First-principles data

When CuMnSb [I-4m2, tetragonal] (+2.25% biaxial strain in the (110) plane) is calculated with PBE, the density of states within about 0.4 eV of the Fermi level is 0.397 states/eV per atom and the largest spin moment on one atom is 3.865 μB. Measurements on unstrained CuMnSb (F-43m) find an ordered moment of 3.4 μB (for Mn, 10 K, time-of-flight neutron powder diffraction refinement). When Nb3Te4 [P6_3/m, hexagonal] (+1% biaxial strain in the (0001) plane) is calculated with PBE, the density of states within about 0.4 eV of the Fermi level is 0.429 states/eV per atom, the energy relative to the unstrained cell is 0.950 meV/atom and the mean in-plane stress, positive in tension is 0.834 GPa. We ran PBEsol on K3Ta2NbS9 [P4/mmm, tetragonal] and found that its density of states within about 0.4 eV of the Fermi level is 0.324 states/eV per atom. When Fe2GeSi [P-6m2] is calculated with WC, the density of states within about 0.4 eV of the Fermi level is 0.766 states/eV per atom, the spin polarisation near the Fermi level is -57.14 % and the largest spin moment on one atom is 1.222 μB. When Pb3Au2O5F2 [I4/mmm] is calculated with PBE, the density of states within about 0.4 eV of the Fermi level is 0.140 states/eV per atom. When YCu4Al8 [I4/mmm, tetragonal] is calculated with optB88-vdW, the density of states within about 0.4 eV of the Fermi level is 0.271 states/eV per atom. When AgCu11Al4 [P-4m2, tetragonal] (+1% biaxial strain in the (001) plane) is calculated with PBE, the density of states within about 0.4 eV of the Fermi level is 0.311 states/eV per atom and the mean in-plane stress, positive in tension is 0.989 GPa. When Hf3NbO8 [P-4m2, tetragonal] (+2% biaxial strain in the (001) plane) is calculated with r2SCAN (remark: doubtful: the average over energy may be far from the value at the Fermi level itself, and can even change the other way), the density of states within about 0.4 eV of the Fermi level is 0.251 states/eV per atom. When TaVS5 [Pmm2, orthorhombic] (at 6 GPa) is calculated with LDA, the density of states within about 0.4 eV of the Fermi level is 0.584 states/eV per atom and the largest spin moment on one atom is 0.000 μB. We ran r2SCAN on MoW2S9 [Cmmm, orthorhombic] (at 1 GPa) and found that its density of states within about 0.4 eV of the Fermi level is 0.548 states/eV per atom. When Fe3Co4Ni2Si3 [P-3m1, trigonal] (+2% biaxial strain in the (0001) plane) is calculated with optB88-vdW, the density of states within about 0.4 eV of the Fermi level is 0.947 states/eV per atom, the spin polarisation near the Fermi level is -52.82 % and the largest spin moment on one atom is 2.750 μB. When ordered Ta0.25Nb0.75O2 [C2/m, monoclinic] (-1% uniaxial strain along [100]) is calculated with revPBE, the density of states within about 0.4 eV of the Fermi level is 0.473 states/eV per atom. We ran PBEsol on Zr2CuSe4 [Fd-3m, cubic] (+1% biaxial strain in the (110) plane) and found that its density of states within about 0.4 eV of the Fermi level is 0.380 states/eV per atom, its energy relative to the unstrained cell is 1.394 meV/atom and its mean in-plane stress, positive in tension is 1.044 GPa. When Mo7RuN8 [P-3m1] (-1.5% biaxial strain in the (0001) plane, other dimensions held) is calculated with r2SCAN, the density of states within about 0.4 eV of the Fermi level is 0.438 states/eV per atom. When MnFe2Pt9 [P4/mmm] is calculated with LDA, the density of states within about 0.4 eV of the Fermi level is 0.953 states/eV per atom, the spin polarisation near the Fermi level is -21.03 % and the largest spin moment on one atom is 3.700 μB. We ran PW91 on WNb3O8 [Pmmm] and found that its density of states within about 0.4 eV of the Fermi level is 0.481 states/eV per atom.